[GGA-PBEsol] c-boron arsenide: volume per atom = 13.6 Å³/atom [observed: volume 13.63 Å³/atom (diffraction)]
[GGA-PBEsol] Ni4B3 [No. 62]: volume per atom = 8.2 Å³/atom [observed: volume 8.36 Å³/atom (diffraction)]